{"formula": "orthorhombic SrBiO2I", "sg": "Cmcm, orthorhombic", "xc": "DFT-r2SCAN", "atomic volume [A^3/atom]": 23.3, "lab value": "volume 22.80 Å³/atom (diffraction)"}
{"formula": "trigonal PbGe5Te6", "sg": "P3m1, trigonal", "xc": "r2SCAN+rVV10", "mass density [g/cm3]": 6.54, "energy relative to the most stable decomposition products [meV/atom]": 39, "cohesive energy Ec [eV atom⁻¹]": 3.30}